First-principles data

Experiment gives Ni (Fm-3m) a volume of 10.94 Å³/atom (293 K, diffraction). OFR2 gives hcp Ni a mean atomic volume of 10 A^3/atom.
r²SCAN+U gives triclinic HgGe7V16O48 (space group P-1) a mean atomic volume of 10 A^3/atom.
HSE06 hybrid DFT gives ilmenite-type ZnGeO3 (space group R-3) a calculated minimum direct band gap of 4.64 eV, a crystallographic density Dx of 6.25 g/cm³ and an E_compound − E_competing phases of 37 meV per atom.
r²SCAN+rVV10 predicts that the (100) monoclinic Tl3CsF4 surface (space group Pm) has a surface energy per unit area of 0.2 J m-2.